Simulation summary

| compound | symmetry | experiment | method | heat of formation [eV/atom] |
|---|---|---|---|---|
| ThFe$_2$SiC | Cmcm | - | r²SCAN+rVV10 | -0.4 |
| Ba$_4$Sn$_4$O$_{11}$ (barium tin oxide) | Amm2 | - | r²SCAN | -2.4 |
| Fe$_5$O$_7$ (iron oxide) | Cm | - | r²SCAN+U | -1.5 |
| ZrSe$_3$ (zirconium selenide) | P2$_1$/m | - | optB86b-vdW | -1.1 |
| GeSi$_2$Se$_6$ | Fdd2 | - | r²SCAN+rVV10 | -0.4 |
| HgBe$_2$S$_3$ (mercury beryllium sulfide) | Fdd2 | - | r²SCAN+rVV10 | -0.8 |
| Sc$_2$SbTe | P6$_3$/mmc | - | r²SCAN | -1.3 |
| Hf3Se5 | P31m | - | r²SCAN+D4 | -1.2 |
| Cu$_2$ZnSiTeS$_3$ | Cm | - | HSE06+D3 | -0.5 |
| Co$_2$PdS$_4$ (cobalt palladium sulfide) | Fd$\bar{3}$m | - | r²SCAN | -0.5 |
| intermetallic NiRhSn$_4$ | P4/mmm | - | r²SCAN | -0.3 |
| Ba$_4$MgTa$_{10}$O$_{30}$ (barium magnesium tantalum oxide) | Imm2 | - | HSE | -3.1 |
| Ba$_3$Hf$_2$O$_7$ (barium hafnium oxide) | I4/mmm | - | r²SCAN+U | -3.6 |
| Ce2Ag5CdTe6 | P1 | - | r²SCAN+rVV10 | -0.6 |
| Pr$_7$AlNb$_8$O$_{32}$ (praseodymium aluminum niobium oxide) | C2 | - | r²SCAN | -3.3 |
| VAl$_{35}$As$_{18}$P$_{18}$ | Pm | - | r²SCANh | -0.7 |
| Cs4SrSn3Se9 | R3 | - | r²SCAN | -1.2 |
| MgBeSn$_2$As$_4$ (magnesium beryllium tin arsenide) | I$\bar{4}$ | - | r²SCAN | -0.3 |
| La28CoPd11 | Cm | - | r²SCAN | -0.5 |
| Sc$_3$MgO (scandium magnesium oxide) | Pm$\bar{3}$m | - | r²SCAN | -1.3 |
| intermetallic LaGa$_2$ | P6/mmm | formation enthalpy -207 kJ/mol (298.15 K, liquid gallium solution calorimetry) | r²SCAN+rVV10 | -0.8 |
| CaCu$_6$O$_6$F$_2$ | R$\bar{3}$m | - | r²SCAN | -1.2 |
| Bi$_2$Ru$_2$O$_7$ (bismuth ruthenium oxide) | Fd$\bar{3}$m | - | r²SCAN | -1.2 |
| trirutile Fe$_2$TeO$_6$ | - | - | r²SCAN+U | -1.5 |
| Tb3Se4 | I-43d | - | r²SCAN+rVV10 | -2.1 |
| VFe$_3$Si$_2$ (vanadium iron silicide) | P$\bar{3}$m1 | - | r²SCAN | -0.3 |
| ZrTi$_2$Ge (zirconium titanium germanide) | Cmcm | - | r²SCAN | -0.6 |
| TiSn2O4 | P42/mbc | - | r²SCAN | -2.2 |
| SrV$_2$O$_5$ (strontium vanadium oxide) | Pmmn | - | r²SCAN+rVV10 | -3.0 |
| alpha-NaFeO2-type SrHfN$_2$ | - | - | r²SCAN | -1.6 |
| LiAlSe2 (lithium aluminum selenide) | Pna21, No. 33 | - | r²SCAN+rVV10 | -1.2 |
| Ti$_7$GeO$_{16}$ | P1 | - | r²SCANh | -3.2 |